{"formula": "TaNb6Mo2", "sg": "C2/m", "case": "(001) surface, 9.2 Å film", "xc": "r2SCAN", "calculated band gap E_g [eV]": 0.00}
{"formula": "MgCd2Te3(110) slab", "sg": "Cmc21", "case": "4.5 Å thin film", "xc": "r2SCAN", "calculated band gap E_g [eV]": 2.93}
{"formula": "VCu2", "case": "(101) surface slab, roughly 10 Å in thickness, a {331} face of the cubic parent, outermost copper substituted with nickel", "xc": "HSE06", "calculated band gap E_g [eV]": 0.00}
{"formula": "TaMn", "case": "(110) surface slab, ~13 Å thick, outermost Mn replaced by Ru", "xc": "r2SCAN", "calculated band gap E_g [eV]": 0.00}
{"formula": "Ta2MoPd", "sg": "P4/mmm", "xc": "WC", "calculated band gap E_g [eV]": 0.00}
{"formula": "Co2AgCu", "sg": "R3m", "xc": "PBEsol", "calculated band gap E_g [eV]": 0.00}
{"formula": "TiRuO3", "sg": "P21/m", "xc": "r2SCAN", "calculated band gap E_g [eV]": 0.87}
{"formula": "Pb3Sn3SeTe5", "sg": "P2/m", "xc": "HSE06", "calculated band gap E_g [eV]": 0.15}
{"formula": "SnNb2O6", "sg": "C2/c", "xc": "HSE03", "calculated band gap E_g [eV]": 2.46, "lab value": "optical gap = 2.33 eV (roughly, with about 2.45 eV in most powders from a flux, at an unstated temperature, by diffuse reflectance)"}
{"formula": "ordered Mg0.5Hg0.5GaAlS3Se", "sg": "P1", "xc": "HSE06", "calculated band gap E_g [eV]": 2.87}
{"formula": "PtAgCu5Al", "sg": "R3m", "xc": "PBEsol", "calculated band gap E_g [eV]": 0.00}
{"formula": "TlCu3Se2", "sg": "C2/m", "xc": "HSE06", "calculated band gap E_g [eV]": 0.93}
{"formula": "Ba3Zn2P4", "sg": "C2/m", "case": "(010) surface, 8.6 Å film", "xc": "PBEsol", "calculated band gap E_g [eV]": 0.22}
{"formula": "Pd2PtGe2", "sg": "Cmc21", "case": "(100) surface, 3.8 Å film", "xc": "HSEsol", "calculated band gap E_g [eV]": 0.00}
{"formula": "YSn2", "sg": "Fddd", "xc": "SG4", "calculated band gap E_g [eV]": 0.00}
{"formula": "ordered Li2Zn0.5Cd0.5GeS4", "sg": "Amm2", "xc": "PBEsol", "remark": "doubtful: it relaxed to a cell whose proportions differ from the given one's by over 8%", "calculated band gap E_g [eV]": 2.06}
{"formula": "InSbSTe2", "sg": "Pm", "xc": "HSE06+D3", "calculated band gap E_g [eV]": 0.60}
{"formula": "magnesium ditelluride (MgTe2)", "sg": "Pnnm", "case": "(010) face, 7.0 Å thin film", "xc": "HISS+SOC", "calculated band gap E_g [eV]": 1.71}
{"formula": "BaIn6Ga2", "sg": "P4/mmm", "xc": "PBEsol", "calculated band gap E_g [eV]": 0.00}
{"formula": "cotunnite hafnium dioxide(010) slab", "sg": "Pnma", "case": "4.9 Å thin film", "xc": "HSE06", "calculated band gap E_g [eV]": 6.22, "lab value": "bulk HfO2 (phase not stated): band gap = 5.65 eV (300 K)"}
{"formula": "L21 MnPd2In(110) slab", "case": "8.9 Å thin film", "xc": "PBEsol", "calculated band gap E_g [eV]": 0.00}
{"formula": "Au2ClF3", "sg": "C2", "xc": "HSE06+D3(BJ)", "remark": "doubtful", "calculated band gap E_g [eV]": 0.37}
{"formula": "ordered Cs0.5K0.5CdSb", "sg": "C2/m", "xc": "HSE06", "calculated band gap E_g [eV]": 0.83}
{"formula": "La4SbSe2S", "sg": "Imma", "case": "(110) surface, 12.2 Å film", "xc": "LDA", "calculated band gap E_g [eV]": 0.00}